Simulation summary

GeBi₂S₂Te₂ (R3m), atomically thin sheet, 1-layer / r2SCAN+rVV10 (remark: doubtful) / E_vac − E_VBM: 5.43 eV
ordered TiS₁.₅Se₀.₅ (P3m1), V_S× (site 1 of 3), 24-atom host supercell, chemical potentials taken from the elemental phases / PET-OMat-S (machine-learned potential) (remark: doubtful: it includes the strain energy of another functional's geometry) / energy of formation: 2.18 eV
CuAu-ordered GaSb₀.₅As₀.₅ / PBE / calculated HOMO-LUMO energy gap ΔE_HL: 0.000 eV
Au₃Cd (Pm3̄m), V_Au×, Cd-rich case, periodic cell with 32 atoms / MACE-MPA-0 (machine-learned potential) / energy of formation: 0.25 eV
ordered Hf₀.₂₅Zr₀.₇₅S₂ (P3̄m1) / HSE06@PBE / calculated minimum vertical band gap: 1.730 eV
GeSi₃C₃Sn (P3m1) / PBE / density of states within about 0.4 eV of the Fermi energy: 0.149 states/eV per atom
ordered WS₀.₂₅Se₁.₇₅ (P3m1), V_Se× (site 3 of 7), 36-atom host supercell, chemical potentials taken from the elemental phases / PBE+D3(BJ) / energy of formation: 3.10 eV
Co2GaAl, (110) film, about 8 Å thick / PBE / work function Φ: 4.84 eV
Cd₂Hg₃Se₂Te₃ (010) (Cm), 6.9 Å slab / PBE / conduction band minimum below the vacuum level: 4.26 eV
RbMgH₃ (Pm3̄m), V_H×, 40-atom host supercell / r2SCAN / net spin magnetization integrated over the cell: 1 Bohr magnetons / largest atomic spin magnetic moment: 0.035 Bohr magnetons
4H-SiC (P6₃mc), B_Si (site 1 of 2), doped with 6.25% boron / GFN1-xTB (tight binding) / calculated width of the largest electronic gap close to E_F: 2.346 eV / calculated HOMO-LUMO energy gap ΔE_HL: 0.000 eV; vs lab value: undoped SiC (4H, P63mc): band gap = 3.3 eV
WSTe (R3m), atomically thin sheet, 3L / PBE (remark: doubtful) / work function Φ: 2.99 eV
PtCoO2 (R-3m) / PBEsol / length of lattice vector a: 2.807 Å / c: 17.73 Å; vs lab value: a = 2.82, c = 17.8 Å (delafossite)
In₃Al₄P₃As₄ (R3m), Ge_P (site 3 of 3), 1 out of 12 / PBEsol (remark: doubtful) / substitution energy: 1.52 eV
Ge₃Si₃C (Cm), V_Si× (site 6 of 6), 28-atom host supercell / GFN1-xTB (tight binding) / density of states within about 0.4 eV of the Fermi energy: 0.297 states/eV per atom
AuAl (Pnma) / PBEsol / density of states within about 0.2 eV of the Fermi energy: 0.235 states/eV per atom
WSSe (P-6m2), As substituting for S, 1 in 8 / PBE+D3(BJ) / length of lattice vector a: 3.230 Å / c: 12.31 Å / average distance from the impurity site to the 3 nearest atoms: 2.542 Å / change in average atomic volume: -0.043 %
ordered Hg₀.₅Mg₀.₅Te (R3m) / r2SCAN / average volume per atom: 34.6 Å^3/atom
Nb₂Cr₂CN (P4mm) / r2SCAN / length of lattice vector a: 3.046 Å / c: 7.298 Å / mass per unit volume: 7.743 g/cm^3 / mean nearest-neighbor separation: 2.070 Å / shortest nearest-neighbor distance: 2.008 Å
Zn₂HfSnO₆ (010) (P2₁/c), 10.7 Å slab / PBEsol / E_vac − E_VBM: 6.36 eV
Mg4AsBr4Cl (P-6) / PET-OMAD-S+D3(BJ) (machine-learned potential) / compression modulus: 34 GPa
ScIn3O6 (R3) / LDA / length of lattice vector a: 5.417 Å / c: 14.36 Å
Sc₂InN₃ (P3̄m1), Cd_In, 1 out of 6 / PBE (remark: doubtful) / substitution energy: 1.44 eV
MoSe₂, V_Mo× in a sheet, in-plane strain ε_xx = ε_yy = -1%, 36 atoms per cell / PBE / work function Φ: 4.92 eV